magnesium orthogermanate [P-3m1, No. 164] was studied in DFT-PBEsol, where its V/N equals 11.0 Å³/atom. Experimentally, Mg2GeO4 (Fd-3m) has a volume of 10.01 Å³/atom (diffraction).
Within DFT-PBEsol, RbLiSe [P4/nmm, No. 129] is found to have a C33 of 35.48 GPa, a C44 of 11.42 GPa, a Poisson's ratio (Voigt–Reuss–Hill average) of 0.249, a polycrystalline longitudinal sound velocity of 3.419 km s⁻¹, a v_t (polycrystal) of 1.978 km s⁻¹ and a Debye temperature (elastic) of 221.2 K.
HfZrSe2Te2 [P2/m, No. 10] was studied in r²SCAN+D3(BJ), where its cell length a equals 6.580 Å, its lattice constant b equals 3.848 Å, its c lattice constant equals 6.701 Å, its theoretical density equals 6.689 g/cm³, its mean NN distance equals 2.748 Å and its conventional unit cell angle β equals 92.43 degrees.
Within DFT-r2SCAN, Al4P3As [P-4m2] (-1.6% uniaxial strain along [100]) (remark: without LO-TO splitting) is found to have a top zone-centre optical mode of 476 1/cm.
Hf2ZrS3Se3 [P3m1, No. 156] (0.5 GPa) was studied in MACE-MPA-0+D3(BJ) (machine-learned potential), where its V/N equals 22.7 Å³/atom.
Within r²SCAN+D4, CaCd2ZnTe4 [R3m, No. 160] is found to have a hole effective mass (harmonic mean over directions) of 0.439 mₑ.
Sc2NbZn [P4/mmm, No. 123] was studied in DFT-PBEsol, where its compression modulus equals 92 GPa.
Within DFT (LDA), Ge2Sn5C [Pmm2] is found to have a DOS near E_F (about ±0.2 eV) of 0.198 states/eV per atom.
Within PET-OMat-S+D3(BJ) (machine-learned potential), LiNbO2 [P63/mmc] (+2% biaxial strain in the (10-10) plane, other dimensions held) (remark: without LO-TO splitting) is found to have a top zone-centre optical mode of 673 1/cm.
PdNb2S4TeSe [Cm] was studied in r²SCAN+D3(BJ), where its theoretical density equals 5.509 g/cm³, its mean NN distance equals 2.446 Å, its cell length a equals 12.53 Å, its lattice constant b equals 3.320 Å, its c lattice constant equals 10.01 Å and its conventional unit cell angle β equals 114.8 degrees.
Within RPA@r²SCAN, LiTiPdIn [F-43m] is found to have a ΔE_f of -0.52 eV atom⁻¹.
GeSi2C3 [Cm, No. 8] was studied in GFN1-xTB (tight binding), where its calculated bandgap energy equals 1.18 eV.